LaMnGe (space group P4/nmm), neutral Mn-on-La antisite (Mn$_{\mathrm{La}}$), simulation box of 24 atoms
functional: BEEF-vdW
density of states within about 0.4 eV of the Fermi energy: 0.929 states/eV per atom
spin polarization near the Fermi level: -36.01 %
total magnetic moment per cell: 18.25 μ_B
largest atomic spin magnetic moment: 3.411 μ_B

ordered GeS$_{0.25}$Se$_{0.5}$Te$_{0.25}$, Br atom occupying a Se lattice site (Br$_{\mathrm{Se}}$) (site 1 of 2) in a sheet, on 1 of 8 sublattice sites
functional: HSE06 hybrid DFT
computed largest spacing between adjacent energy levels near the Fermi level: 0.589 eV
computed energy separation between the highest filled and lowest empty states: 0.000 eV

WPd$_{12}$ (space group Im-3), Au atom occupying a Pd lattice site (Au$_{\mathrm{Pd}}$), on 1 of 24 sublattice sites
functional: r2SCAN meta-GGA
energy of substitution: -0.1 eV

Cu$_{4}$CrFeSi$_{2}$Se$_{8}$ (space group Amm2)
functional: SOGGA11
net magnetic moment μ: 0.5 μ_B/atom

Sr$_{2}$ZrAlO$_{6}$ (space group Fm-3m), neutral Zr-on-Sr antisite (Zr$_{\mathrm{Sr}}$), simulation box of 30 atoms
functional: r2SCAN+D3(BJ)
density of states within about 0.4 eV of the Fermi energy: 0.384 states/eV per atom

K$_{2}$YSbSe$_{4}$ (space group P2/m), N atom occupying a Se lattice site (N$_{\mathrm{Se}}$) (next to 1 Sb and 2 Y), on 1 of 16 sublattice sites
functional: DFT (PBEsol)
energy of substitution: 2.7 eV

BaBe$_{2}$N$_{2}$ (space group I4/mcm), (101) face, film thickness 7.0 Å
functional: DFT (PBEsol)
E$_{surf}$: 1.1 J/m²

La2WO6 (space group Pmn21), (100) surface, 11.0 Å film
functional: r2SCAN meta-GGA
E$_{vac}$ − E$_{CBM}$: 3.9 eV

AuAgIn (space group I4mm), (110) face, film thickness 15.2 Å
functional: r2SCAN+SOC
density of states within about 0.2 eV of the Fermi energy: 0.286 states/eV per atom

ScSeS (space group C2/m), (001) surface, 15.1 Å film
functional: WC
VBM depth below vacuum: 5.0 eV

LaCoN3 (space group P-1)
functional: DFT (PBEsol)
heat of formation: -0.6 eV/atom

Zr$_{3}$As$_{2}$ (space group Pnma), (001) face, film thickness 10.1 Å
functional: r2SCAN+D3(BJ)-ATM
E$_{surf}$: 2.1 J/m²

AsS (space group C2/m)
functional: rVV10
bulk modulus B$_{0}$: 24 GPa
expt.: AsS (P21/c): bulk modulus = 10.5 GPa (single crystal, hydrostatic single-crystal X-ray diffraction to 5.4 GPa)

TaNb$_{2}$VS$_{10}$ (space group Pm)
functional: HSE06+D3
theoretical density: 3.135 g/cc
nearest-neighbor distance averaged over all atoms: 2.202 Å
a-axis lattice constant: 6.157 Å
cell parameter along the b axis: 4.463 Å
c-axis length: 14.23 Å
angle β between the conventional lattice vectors a and c: 90.31 °

L12 Pt3In (space group Pm-3m), Ni substituting for Pt, 1 in 24
functional: DFT (PBEsol)
energy of substitution: 0.4 eV

AuSnAs (space group C2), (100) face, film thickness 13.3 Å
functional: HISS
remark: doubtful
work function: 5.1 eV

VPt8 (space group I4/mmm), Ge substituting for Pt (next to 10 Pt and 2 V), 1 in 24
functional: OFR2
density of states within about 0.4 eV of the Fermi energy: 0.941 states/eV per atom

Pt$_{4}$CuAg (space group I-4m2)
functional: EAM (force field)
volume per atom: 15 Å^3/atom

SrMgZn$_{2}$F$_{8}$ (space group Cmmm), (010) face, film thickness 10.6 Å
functional: vdW-DF3-opt1
remark: doubtful: it includes the strain energy of another functional's geometry
E$_{surf}$: 0.6 J/m²

Sr$_{2}$PtSn$_{6}$ (space group P-3m1), (0001) face, film thickness 18.0 Å
functional: DFT-LDA
remark: doubtful: it includes the strain energy of another functional's geometry
E$_{surf}$: 0.8 J/m²

Ba2CoMoO6 (space group Fm-3m)
functional: r2SCAN meta-GGA
a-axis lattice constant: 8.057 Å
expt.: a = 8.086 Å

FeInGaO$_{4}$ (space group Imma), neutral Ga-on-Fe antisite (Ga$_{\mathrm{Fe}}$), 28 atoms per supercell, pure elements as reference
functional: r2SCAN+rVV10
E$_{form}$: -0.1 eV

orthorhombic CuGeO$_{3}$, P atom occupying an O lattice site (P$_{\mathrm{O}}$) (3-fold site), on 1 of 24 sublattice sites
functional: r2SCAN+D3(BJ)
remark: not the ground state
a-axis lattice constant: 8.564 Å
cell parameter along the b axis: 2.951 Å
c-axis length: 4.858 Å
⟨d⟩ from the doped site to its 3 NNs: 2.199 Å
relative change in volume per atom: 4.533 %

Nb$_{4}$NiAs (space group P4/mcc)
functional: HSE06 hybrid DFT
remark: doubtful: it includes the strain energy of another functional's geometry
heat of formation: -0.4 eV/atom

Na$_{2}$Li$_{2}$PbSb$_{2}$, slab model of the (10-11) surface, ~8 Å thick, indexed on the ordered crystal's axes
functional: DFT (PBEsol)
computed E$_{g}$: 0.4 eV

CaY$_{2}$Au$_{2}$CuIn$_{3}$ (space group Cm), Pt atom occupying an Au lattice site (Pt$_{\mathrm{Au}}$), on 1 of 6 sublattice sites
functional: r2SCAN meta-GGA
energy of substitution: -0.7 eV

As$_{2}$Te$_{3}$, Cl atom occupying a Te lattice site (Cl$_{\mathrm{Te}}$) (3-fold site) in a sheet, 4.76% Cl substitution
functional: optPBE-vdW
computed largest spacing between adjacent energy levels near the Fermi level: 0.714 eV
computed energy separation between the highest filled and lowest empty states: 0.000 eV

LaIr$_{4}$Ge$_{6}$, slab model of the (001) surface, thickness: approx. 9 Å, indexing: ordered cell, substitution: Sn for outermost Ge
functional: r2SCAN meta-GGA
density of states within about 0.2 eV of the Fermi energy: 0.527 states/eV per atom

NiAgCu$_{5}$ (space group R3m), (11-20) face, film thickness 6.5 Å
functional: r2SCAN+rVV10
net magnetic moment μ: 0.1 μ_B/atom

In$_{2}$SnS (space group I-42d), (110) face, film thickness 8.8 Å
functional: MS0
VBM depth below vacuum: 4.7 eV

Fr$_{3}$K$_{2}$AgP$_{2}$ (space group R-3m)
functional: DFT (PBEsol)
directional harmonic mean hole mass ⟨1/m$_{h}$*⟩⁻¹: 1.003 m_0
G$_{Hill}$: 8.71 GPa
VRH Young's modulus: 22.72 GPa
C$_{11}$: 32.23 GPa
C$_{12}$: 13.62 GPa
C$_{13}$: 9.99 GPa

LiHSe (space group Cc), S atom occupying a Se lattice site (S$_{\mathrm{Se}}$), on 1 of 24 sublattice sites
functional: HISS
computed largest spacing between adjacent energy levels near the Fermi level: 4.282 eV
computed energy separation between the highest filled and lowest empty states: 4.282 eV